DFT results

rhombohedral BaSnO3 (R-3), pressure: 15 GPa by PBEsol -> mean atomic volume 14 A^3/atom; vs measured: BaSnO3 (Pm-3m) at ambient pressure: volume 13.87 Å³/atom (diffraction)
tetragonal HfTiGe2O8 (I-4) by PET-MAD-S 1.6 (machine-learned potential) -> mean atomic volume 10 A^3/atom
triclinic C10H12O8 (P-1), pressure: 4 GPa by HSE06+D3 -> mean atomic volume 8 A^3/atom; vs measured: C10H12O8 (P-1) at ambient pressure: volume 9.75 Å³/atom (110 K, diffraction)
tetragonal MnPt7 (I4/mmm) by r²SCAN -> mean atomic volume 15 A^3/atom
CsRbPdC2 (P3m1) by PET-OMat-S (machine-learned potential) -> mean atomic volume 29 A^3/atom
monoclinic Sn5Ge4Si (Cm) by r²SCAN -> mean atomic volume 28 A^3/atom
MgLi2SiSe4 (I-42m) by r²SCAN -> mean atomic volume 23 A^3/atom
tetragonal ScPt2Cd (P4/mmm) by PBEsol -> mean atomic volume 17 A^3/atom
Ti2NbVO8 (P2/m), +1% biaxial strain in the (001) plane by PBEsol -> mean atomic volume 11 A^3/atom
monoclinic Au4In3Sb (P2/c) by PBEsol (remark: doubtful: it relaxed to a cell whose proportions differ from the given one's by over 8%) -> mean atomic volume 21 A^3/atom
orthorhombic Ca2CuO3 (Immm), pressure: 20 GPa by MACE-MPA-0 (machine-learned potential) -> mean atomic volume 11 A^3/atom; vs measured: Ca2CuO3 (Immm) at ambient pressure: volume 12.56 Å³/atom (diffraction)
Ba3Bi2O7 (I4/mmm), +3% biaxial strain in the (001) plane by r²SCAN -> mean atomic volume 18 A^3/atom